Simulation summary

When a (110)-oriented surface of ordered Ge0.5Si0.5O2 (C2221) (15.2 Å thick) is calculated with PW91, the E_vac − E_CBM is 4.17 eV.
When a (001)-oriented surface of scheelite-type hafnium germanate (10.6 Å thick) is calculated with PBE, the E_vac − E_CBM is 3.98 eV.
When the (11-20) surface of SrCuP (P63/mmc) (6.2 Å film) is calculated with r2SCAN, the E_vac − E_CBM is 3.17 eV.
We ran HSE06@PBE on a (11-20)-oriented surface of ordered In0.5Ga0.5N (P3m1) (8.3 Å thick) and found that its E_vac − E_CBM is 4.29 eV.
We ran HSE06@PBE on a (100)-oriented surface of BaCdSbF (P4/nmm) (4.6 Å thick) and found that its E_vac − E_CBM is 2.81 eV.
We ran LDA on the (010) surface of Cd3SeTe2 (Imm2) (6.7 Å film) and found that its E_vac − E_CBM is 4.14 eV.
Experiment gives the (110) surface of GaAs (F-43m) an electron affinity of 4.07 eV (single crystal, (110) face, photoelectric threshold minus gap). We ran r2SCAN+D3(BJ)+SOC on a (110)-oriented surface of zinc-blende gallium arsenide (12.2 Å thick) and found that its E_vac − E_CBM is 3.98 eV.
We ran PBE on a (11-20)-oriented surface of ordered Ga0.5Al0.5As (P3m1) (10.0 Å thick) and found that its E_vac − E_CBM is 3.92 eV.
When a (100)-oriented surface of ordered Sn0.25Si0.75 (C2/m) (H-terminated 6.6 Å slab) is calculated with HSE06@PBE, the E_vac − E_CBM is 3.28 eV.
As measured, InSe (layered, R3m) has an electron affinity of 4.45 eV (few layers). When a free-standing 2D crystal of 3R-indium monoselenide (3 layers thick) is calculated with PBE+D3(BJ), the E_vac − E_CBM is 4.69 eV.
We ran PBE on a (100)-oriented surface of BaHfTe3 (Pnma) (4.0 Å thick) and found that its E_vac − E_CBM is 4.09 eV.
We ran rev-vdW-DF2 on a sheet of PbBrI (R3m) (3 layers) (remark: doubtful) and found that its E_vac − E_CBM is 4.05 eV.
We ran PBE+D3(BJ) on a free-standing 2D crystal of gallium(II) sulfide and found that its E_vac − E_CBM is 3.73 eV.
When a (100)-oriented surface of MgScSe2I (I-4m2) (6.4 Å thick) is calculated with rev-vdW-DF2, the E_vac − E_CBM is 4.97 eV.
We ran PBE on the (010) surface of Lu2Sc3N5 (Immm) (9.2 Å film) and found that its E_vac − E_CBM is 3.21 eV.
When a (010)-oriented surface of PbCd4S5 (C2/m) (7.8 Å thick) is calculated with r2SCAN, the E_vac − E_CBM is 4.01 eV.
When a (010)-oriented surface of ScAl5N6 (C2/m) (8.8 Å thick) is calculated with vdW-DF-cx, the E_vac − E_CBM is 4.00 eV.
As measured, Ga2O3 (β) has an electron affinity of 4 eV (bulk). We ran HSE06@PBE on the (0001) surface of alpha-Ga2O3 (R-3c) (11.2 Å film) and found that its E_vac − E_CBM is 3.45 eV.
When a (010)-oriented surface of AlIn5As6 (Cm) (19.2 Å thick) is calculated with PBEsol, the E_vac − E_CBM is 4.39 eV.
When a free-standing 2D crystal of chromium silicon telluride (R-3) (1 monolayer) is calculated with PBE+D3(BJ), the E_vac − E_CBM is 4.45 eV.
We ran r2SCAN on a (010)-oriented surface of ordered PbSe0.4Te0.6 (C2/m) (12.6 Å thick) and found that its E_vac − E_CBM is 3.40 eV.
When CdSe (P63mc) is measured, the electron affinity is 4.95 eV (approximate value). We ran WC on a (110)-oriented surface of zinc-blende cadmium selenide (13.2 Å thick) and found that its E_vac − E_CBM is 4.67 eV.
When a (010)-oriented surface of SnGe2SeTe2 (Cm) (10.4 Å thick) is calculated with LDA, the E_vac − E_CBM is 4.23 eV.
When a free-standing 2D crystal of Ge2CO2 (I-4m2) (2 layers thick) is calculated with r2SCAN+D3(BJ), the E_vac − E_CBM is 5.65 eV.